When tetragonal Ba2ZrTiO6 [#123] (relaxed from P4mm) is calculated with MACE-MPA-0 (machine-learned potential), the average volume per atom is 14.3 Å³ per atom. We ran GFN1-xTB (tight binding) on orthorhombic SiGeC14 [#44] and found that its average volume per atom is 7.1 Å³ per atom. We ran DFT-PBEsol on LiMn2InTe4 [I-42m] and found that its theoretical bandgap is 1.17 eV. When MnS [R-3m] (-1.5% biaxial strain in the (0001) plane) is calculated with DFT-PBE, the average volume per atom is 16.6 Å³ per atom. Measurements on unstrained MnS (F-43m) find a volume of 21.95 Å³/atom (diffraction). We ran modified Tersoff (force field) on 4H-Si [P63/mmc] (+1% biaxial strain in the (11-20) plane) and found that its strain energy per atom is 2.654 meV per atom and its direction-averaged in-plane stress σip (positive for tension) is 2.059 GPa. When cubic Cr3CuN [#221] is calculated with PET-OMat-S (machine-learned potential), the VRH shear modulus G is 88.80 GPa, the E_Hill is 230.9 GPa, the highest phonon frequency at q = 0 for the cell used in the calculation is 712.4 cm-1, the isotropic Poisson ratio (VRH) is 0.300, the longitudinal sound speed in the polycrystalline material is 6.586 km s⁻¹ and the vt (polycrystal) is 3.520 km s⁻¹. When tetragonal RbKNb2O6 [#123] is calculated with SevenNet-l3i5 (machine-learned potential), the VRH shear modulus G is 104.9 GPa, the E_Hill is 261.7 GPa, the second-order elastic constant C11 is 305.8 GPa, the second-order elastic constant C12 is 138.6 GPa, the second-order elastic constant C13 is 73.39 GPa and the second-order elastic constant C33 is 370.2 GPa. When spinel cadmium indium sulfide is calculated with DFT-PBE (remark: without LO-TO splitting), the highest phonon wavenumber at q = 0 (without LO–TO splitting) is 335 cm-1. Measurements on it find a highest zone-centre phonon of 366 cm⁻¹ (spinel, single crystal, Raman, A1g mode). We ran rVV10 on omega-Ta [P6/mmm] (remark: without LO-TO splitting) and found that its highest phonon wavenumber at q = 0 (without LO–TO splitting) is 152 cm-1. When HfZrS4 [P21/m] is calculated with SevenNet-l3i5 (machine-learned potential), the VRH shear modulus G is 35.79 GPa, the E_Hill is 92.11 GPa, the isotropic Poisson ratio (VRH) is 0.287, the longitudinal sound speed in the polycrystalline material is 4.702 km s⁻¹, the vt (polycrystal) is 2.571 km s⁻¹ and the Debye temperature (elastic) is 312.7 K. When cubic Laves phase SrPd2 is calculated with DFT-PBE, the mean density of states in a window of roughly ±0.2 eV centred on EF is 0.427 states/eV per atom. When Ge3Si5 [P3m1] (+1.12% shear strain between [1-100] and [0001]) is calculated with Tersoff (force field), the strain energy per atom is 0.408 meV per atom and the shearing stress (τ) is 0.556 GPa. When MnFePd6 [Fm-3m] (on the lattice of MnFeNi6) is calculated with DFT (LDA) (remark: doubtful), the electron spin polarization in an energy window around EF is 3.40 %. When cubic SnS2O6 [#205] is calculated with SevenNet-l3i5 (machine-learned potential), the longitudinal sound speed in the polycrystalline material is 4.712 km s⁻¹, the vt (polycrystal) is 2.644 km s⁻¹ and the Debye temperature (elastic) is 351.8 K. When cubic lithium antimonide (in the unit cell of Li3Bi) is calculated with SCAN (remark: doubtful: the result may have an error that comes from the set-up or the analysis), the K0 is 27 GPa. We ran DFT-PBEsol on orthorhombic FePt2Ni [#65] and found that its magnetization M is 0.00 μB per atom. When rhombohedral BiInGa2O6 [#146] is calculated with DFT-PBEsol, the effective mass of electrons is 0.43 m_e. When tetragonal Fe5PtNi4 [#123] is calculated with DFT (LDA), the magnetization M is 1.55 μB per atom. We ran DFT-PBEsol on tetragonal Sr3Rh2O7 [#139] and found that its mean density of states in a window of roughly ±0.4 eV centred on EF is 0.605 states/eV per atom, its electron spin polarization in an energy window around EF is -28.91 % and its max. atomic spin moment ms is 0.599 μ_B. When Mg5CdO6 [C2/m] is calculated with DFT-PBEsol, the cell length a is 15.87 Å, the b lattice parameter is 3.038 Å, the unit cell dimension c is 5.287 Å, the crystallographic density Dx is 4.559 g/cc, the nearest-neighbor distance averaged over all atoms is 2.111 Å and the conventional-cell β is 109.4 degrees. When tetragonal BSnN2Cl [#119] is calculated with PET-MAD-S 1.6 (machine-learned potential), the lowest optical-branch frequency at the BZ center (negative for an imaginary mode) is 152.4 cm-1. We ran DFT-PBEsol on wurtzite aluminum nitride (uniaxial strain ε = -0.8% along [11-20]) and found that its low-frequency dielectric constant is 8.6. Experiment gives unstrained AlN (hexagonal, P63mc) a static permittivity of 8.9 (at 1 MHz). When PbSnO3 [Amm2] (+2.25% biaxial strain in the (010) plane) is calculated with DFT (LDA) (remark: without LO-TO splitting), the highest phonon wavenumber at q = 0 (without LO–TO splitting) is 623 cm-1. We ran MEAM (force field) on Ti [P6/mmm] and found that its average volume per atom is 17.7 Å³ per atom. In the lab, Ti (P63/mmc) shows a volume of 17.66 Å³/atom (diffraction). When trigonal InGa3Te4 [#156] (in the unit cell of InGa3Se4) is calculated with r2SCAN+D4, the theoretical smallest valence-to-conduction band gap at the same k-point is 2.195 eV. When rhombohedral ScInAl2O6 [#146] is calculated with MACE-MPA-0 (machine-learned potential), the lowest optical-branch frequency at the BZ center (negative for an imaginary mode) is 155.7 cm-1. We ran DFT-PBEsol on trigonal CdZn2S2Se [#156] and found that its theoretical smallest valence-to-conduction band gap at the same k-point is 0.424 eV. When trigonal WSi3C4 [#156] (under biaxial strain of +2.25% in the (0001) plane) is calculated with DFT-PBE, the mean density of states in a window of roughly ±0.4 eV centred on EF is 0.194 states/eV per atom, the strain energy per atom is 16.78 meV per atom and the direction-averaged in-plane stress σip (positive for tension) is 10.26 GPa. We ran DFT-PBE on A15 V3Al (moments aligned ferromagnetically) and found that its average volume per atom is 14.0 Å³ per atom. We ran DFT-PBEsol on TiSi2C3 [P3m1] and found that its cell length a is 2.813 Å, its unit cell dimension c is 9.351 Å, its crystallographic density Dx is 3.631 g/cc and its nearest-neighbor distance averaged over all atoms is 1.844 Å. We ran DFT-r2SCAN on trigonal MgZnAsCl [#156] (under 1.5 GPa pressure) and found that its volume change is -11.79 %. When orthorhombic platinum silicide [#62] is calculated with DFT-r2SCAN, the mean density of states in a window of roughly ±0.2 eV centred on EF is 0.226 states/eV per atom, the VRH shear modulus G is 75.96 GPa, the E_Hill is 201.1 GPa, the isotropic Poisson ratio (VRH) is 0.324, the longitudinal sound speed in the polycrystalline material is 4.872 km s⁻¹ and the vt (polycrystal) is 2.488 km s⁻¹.